crystal	symmetry	system	theory	result	expt.
Ga2Co3V3	Pn-3m	-	DFT-r2SCAN	formation energy -0.26 eV per atom	-
ThTe2Br2	C2/m	-	r2SCAN+rVV10	volume per atom 35.4 Å³/atom	-
Mn5TiP6O24	P21	-	r2SCAN+U	formation energy -2.44 eV per atom	-
Th2Zn17-type Sm2Fe15Al2	R-3m	(10-10) surface	DFT-r2SCAN	surface energy γ 1.95 J m-2	-
IrNiSi	Pnma	-	DFT-r2SCAN	bulk modulus 250 GPa	-
zinc-blende MnTe	-	-	r2SCAN+rVV10	shear modulus 12 GPa; E 32 GPa	MnTe (F-43m): Young's modulus = 34 GPa (film, nanoindentation on the)
PtFe2(116) surface	I41/amd	-	DFT-r2SCAN	work function Φ 4.90 eV	-
Co6Zn2Sr12O25	C2/m	-	r2SCAN+U	magnetic moment per atom 0.00 μ_B/atom	-
TiAl4O8	C2/m	-	AFQMC on cohesion (with the RPA's size correction)	AFQMC atomization energy per atom 6.45 eV per atom; correlation share of E_coh 32 %	-
Sc2GeTe	R-3m	-	DFT-r2SCAN	theoretical density 5.15 g cm⁻³; E_hull (compound itself excluded from the hull) 20 meV atom⁻¹; cohesive energy of the solid 4.73 eV per atom; total density of states (TDOS) at EF 0.13 per eV per atom	-
Na4OCl2	I4/mmm	-	DFT-r2SCAN	bulk modulus 31 GPa	-
Nb2LiO5	P-1	-	DFT-HSE06	calculated min. direct gap 1.40 eV	-